Crystal & Space group & Case & experiment & Method & Remark & Result \\
\hline
hawleyite (cadmium monosulfide) & - & under +3% shear between [110] and [001] & unstrained CdS (sphalerite, F-43m): band gap 2.4 eV & evGW@r²SCAN & - & calculated minimum direct energy gap 2.421 eV \\
V6Mn4CoPd & I4/mmm & - & - & PBEsol & - & magnetization M 0.1 μB/atom \\
Ca$_{2}$N$_{2}$S & C2/c & under uniaxial strain of +0.8% in the [010] direction & - & TASK & - & density of states within about 0.2 eV of the Fermi energy 0.472 states/eV per atom \\
ZnSnSb2 & Cm & - & - & PBEsol & doubtful: it relaxed to a cell whose proportions differ from the given one's by over 8% & density of states within about 0.4 eV of the Fermi energy 0.155 states/eV per atom \\
Al6NP5 & P3m1 & - & - & r2SCAN & - & CBM effective mass 0.30 m_0 \\
Sc3FeO & Pm-3m & - & - & PBEsol & without LO-TO splitting & top zone-centre optical mode 494 1/cm \\
BaSbAs & Amm2 & - & - & PET-MAD-S 1.6 (machine-learned potential) & - & cell volume per atom 33 Å3/atom \\
zinc telluride & - & +1.5% uniaxial deformation along [111], cell otherwise fixed & unstrained ZnTe (F-43m): band gap 2.39 eV (2 K) & HSE06 & - & calculated bandgap energy 2.1 eV \\
MgHgS$_{2}$ & R$\bar{3}$m & - & - & N12 & - & static dielectric constant 9 \\
rubidium bisulfide & Cmcm & 3 GPa, Ama2 starting geometry & - & r2SCAN & - & crystallographic density D$_{x}$ 3.042 g/cm³; average nearest-neighbor distance 1.934 Å; minimum nearest-neighbour distance for Rb 3.114 Å \\
Ta$_{5}$NbCN$_{2}$ & P3m1 & - & - & PBEsol & - & room-temperature resistivity 23 uOhm cm \\
Sc4Fe3RuIn4 & Imm2 & - & - & PBEsol & doubtful: the run may have ended in a false, metastable or unconverged electronic or spin state & magnetization M 0.3 μB/atom \\
InAuSb$_{2}$ & Pmm2 & - & - & PBEsol & doubtful: the cells may differ in a second way, such as a distortion that only some of them made, so their differences needn't come from the stated change & E$_{form}$ 0.0 eV atom⁻¹ \\
LiAlSi2O6 & C222 & - & LiAlSi2O6 (C2/c): volume 9.76 Å³/atom (298 K, diffraction) & r2SCAN & - & cell volume per atom 13 Å3/atom \\
InGaSeTe & P3m1 & ε$_{biax}$ = -1.5% in the (0001) plane & - & MACE-MPA-0+D3(BJ) (machine-learned potential) & - & cell volume per atom 29 Å3/atom \\
SiSn3O8 & C2/m & - & - & PBEsol & - & Θ$_{D}$ (elastic) 603.1 K \\
TiW$_{2}$Sn & Ama2 & - & - & PBEsol & without LO-TO splitting & top zone-centre optical mode 313 1/cm \\
Ag$_{6}$Al & C2/m & - & - & MACE-MPA-0 (machine-learned potential) & without LO-TO splitting & top zone-centre optical mode 177 1/cm \\
TlCdBiCl$_{6}$ & P312 & - & - & PET-OMAD-S (machine-learned potential) & - & E$_{form}$ -1.1 eV atom⁻¹ \\
SrCaCd$_{2}$ & Fm$\bar{3}$m & lattice parameters set to SrCaAg$_{2}$ values & - & HSE06 & - & wavenumber of the lowest-lying optical phonon at the Brillouin zone centre (negative if imaginary) 66.44 1/cm \\
SrPdMnGe2 & F222 & - & - & OFR2 & - & density of states within about 0.4 eV of the Fermi energy 0.462 states/eV per atom; spin polarisation in the vicinity of the Fermi level 20.02 %; largest atomic spin magnetic moment 3.414 μB \\
Ta$_{3}$Pd$_{2}$ & I4/mmm & - & - & SevenNet-0 (machine-learned potential) & - & bulk modulus 209 GPa \\
HgAg$_{2}$SiTe$_{4}$ & I$\bar{4}$2m & - & - & r2SCAN & without LO-TO splitting & top zone-centre optical mode 344 1/cm \\
GaAl$_{3}$N$_{4}$ & R$\bar{3}$m & under uniaxial strain of -0.75% in the [1$\bar{1}$00] direction & - & r2SCAN & - & cell volume per atom 8 Å3/atom \\
Lu$_{3}$AuO$_{6}$ & P$\bar{1}$ & - & - & r²SCAN+rVV10 & - & CBM effective mass 1.72 m_0 \\
RbBrF$_{2}$ & R$\bar{3}$m & ε$_{biax}$ = -1.5% in the (0001) plane & - & SevenNet-l3i5 (machine-learned potential) & doubtful: it relaxed to a cell whose proportions differ from the given one's by over 8% & cell volume per atom 27 Å3/atom \\
ScZrN$_{2}$ & P4/mmm & -1.5% uniaxial deformation along [110], cell otherwise fixed & - & HISS & - & density of states within about 0.2 eV of the Fermi energy 0.172 states/eV per atom; ⟨v$_{F}$⟩ 11.05 10⁵ m/s; strain energy 4.444 meV/atom; applied uniaxial stress (σ > 0 for tension) -8.749 GPa \\
BaCaSbBr & R-3m & - & - & LDA & - & cell volume per atom 35 Å3/atom \\
TiRhNi2 & I4/mmm & at 4.5 GPa & - & PBEsol & - & density of states within about 0.2 eV of the Fermi energy 1.131 states/eV per atom; ⟨v$_{F}$⟩ 1.872 10⁵ m/s; spin polarisation in the vicinity of the Fermi level -28.56 %; largest atomic spin magnetic moment 0.280 μB \\
Pt$_{3}$Ge$_{2}$ & P$\bar{3}$m1 & lattice parameters set to Rh$_{3}$Ge$_{2}$ values & - & HSE06 & - & density of states within about 0.2 eV of the Fermi energy 0.467 states/eV per atom \\
Ga$_{4}$SeS$_{3}$Te$_{2}$ & Cm & - & - & WC & doubtful: it includes the strain energy of another functional's geometry & excess enthalpy over a mechanical mixture of I41md Ga$_{2}$Se$_{2}$Te and I41md Ga$_{2}$S$_{2}$Te 0.076 meV/atom \\
Cd$_{2}$Be$_{4}$S$_{3}$Se$_{3}$ & P3m1 & - & - & HSE06 & - & elastic stiffness c13 41.05 GPa; elastic stiffness c33 171.3 GPa; elastic stiffness c44 30.43 GPa; Poisson's ratio (Hill) 0.282; longitudinal wave velocity of the polycrystalline aggregate 5.279 km s⁻¹; transverse sound velocity v$_{t}$ of the polycrystalline aggregate 2.907 km s⁻¹ \\